DFT results

DFT-HSE06 gives hexagonal Pd3Pt3Ge2Si in P-6 a theoretical bandgap of 0.00 eV. r²SCAN+rVV10 predicts that orthorhombic Ru4Sr2Ge2AsP in Amm2 ((100) in-plane biaxial strain of -2%) has a DOS within ~0.2 eV of EF of 0.426 states/eV per atom. DFT (LDA) predicts that Sn3SiGe4 in P-43m has a mean atomic volume of 26.2 A^3/atom. DFT-r2SCAN gives orthorhombic Pt2CoMo in Cmcm a magnetic moment of 0.58 μB per atom. DFT (LDA) gives tetragonal Hf2Ge2SeS in P4mm a mean atomic volume of 17.2 A^3/atom. PET-MAD-S 1.6 (machine-learned potential) gives ferroelectric TaLiO3 a mean atomic volume of 10.5 A^3/atom. When it is measured, the volume is 10.57 Å³/atom (293 K, diffraction). DFT-r2SCAN predicts that monoclinic Pb5Se4Te in C2/m (uniaxially strained by -0.75% along [001]) (remark: without LO-TO splitting) has a highest Γ-point phonon frequency of 134 cm^-1. MACE-MPA-0 (machine-learned potential) predicts that tetragonal NbYO4 in I4_1/a (uniaxially strained by +1.5% along [001]) has a mean atomic volume of 13.1 A^3/atom. Experiment gives unstrained NbYO4 (C2/c) a volume of 12.22 Å³/atom (diffraction). HSEsol gives rhombohedral HfIn2MgO6 in R3 (uniaxially strained by -4.5% along [11-20]) a theoretical minimum direct band gap of 4.128 eV. r²SCAN+SOC predicts that tetragonal Zn2Pd2La4BC in I4/mmm (uniaxially strained by +1.2% along [100]) has a mean atomic volume of 23.4 A^3/atom. LDA (VWN) predicts that trigonal BaSrPCl in P3m1 has an electron effective mass m* of 0.31 m_e. DFT-r2SCAN predicts that triclinic Tl3YLa2S3TeSe2 in P1 has a total (electronic + ionic) dielectric constant of 21.6. DFT-HSE06 predicts that orthorhombic AlGa4P2N2Sb in Imm2 has a theoretical bandgap of 0.00 eV. MACE-MPA-0 (machine-learned potential) predicts that rhombohedral IrHf3Zr2 in R-3m has a bulk elastic modulus of 127 GPa. DFT-HSE06 gives rhombohedral AlFe2La in R-3m (remark: doubtful; without LO-TO splitting) a highest Γ-point phonon frequency of 347 cm^-1. rev-vdW-DF2 predicts that WTe3Se8 in R-3m has a mean atomic volume of 28.0 A^3/atom. DFT-PBEsol predicts that monoclinic Cs5F4Cl in C2/m (applied [100]–[010] shear of +1.12%) has a lowest optical-branch frequency at the BZ center (negative for an imaginary mode) of 31.49 cm^-1, a mean electronic dielectric constant ε∞ of 2.463 and a n∞ (orientational average) of 1.569. DFT-HSE06 gives cubic RuScCa2O6 in Fm-3m (remark: not the ground state) a theoretical bandgap of 1.80 eV. BEEF-vdW gives trigonal SnCdTeO6 in P312 (remark: without LO-TO splitting) a highest Γ-point phonon frequency of 633 cm^-1. HSEsol predicts that cubic GaMg3 in Pm-3m has a mean atomic volume of 20.1 A^3/atom. r²SCAN+SOC gives tetragonal TaW3Si8 in P4/mmm a DOS within ~0.4 eV of EF of 0.171 states/eV per atom. DFT-r2SCAN gives rhombohedral ZnCd2MgSe4 in R3m a theoretical bandgap of 1.43 eV. DFT-PBEsol gives trigonal V2Na2MgBaO8 in P-3 (remark: doubtful) an electron effective mass m* of 4.00 m_e. DFT-HSE06 predicts that CoSnCl6 in R-3 (remark: doubtful: it includes the strain energy of another functional's geometry) has a formation energy per atom of -0.98 eV/atom. PET-OMAD-S (machine-learned potential) gives monoclinic Al3GaAs2PSb in Pm ((001) in-plane biaxial strain of +1%) (remark: without LO-TO splitting) a highest Γ-point phonon frequency of 395 cm^-1. DFT-r2SCAN predicts that Rh2CuSi in P4/mmm has a DOS within ~0.2 eV of EF of 0.386 states/eV per atom, a ⟨vF⟩ of 4.900 10⁵ m/s, a ħω_p (directional average) of 5.149 eV, a free-carrier plasma energy in the ab plane of 5.350 eV, a Drude ħω_p (c-axis component) of 4.722 eV and a directionally averaged resistivity–mean free path product of 12.15 10⁻¹⁶ Ω m². mBEEF gives cubic AlMo6Ge in Pm-3 a DOS within ~0.4 eV of EF of 0.448 states/eV per atom. PET-OMat-S (machine-learned potential) gives cubic Pd2HfMg in Fm-3m ((111) in-plane biaxial strain of +2%) a mean atomic volume of 17.7 A^3/atom. PET-OMat-S+D3(BJ) (machine-learned potential) gives NaIrSe2 in R-3m a bulk elastic modulus of 68 GPa. G0W0+BSE predicts that cubic InScF6 in Fm-3m has an electron–hole binding energy of the lowest direct excitonic state of 2.186 eV, a lowest optically allowed excitonic transition energy of 8.817 eV and an index of refraction at 589 nm (excitons included) of 1.438. PBEsol+D3(BJ) gives beta-CuI in P-3m1 a theoretical bandgap of 1.54 eV. Experimentally, CuI (γ, zincblende, F-43m) has a band gap of 3.12 eV (direct). DFT-r2SCAN predicts that trigonal FeBaAsO6 in P312 (in the BaRuAsO6 lattice) has a lowest optical-branch frequency at the BZ center (negative for an imaginary mode) of 86.48 cm^-1.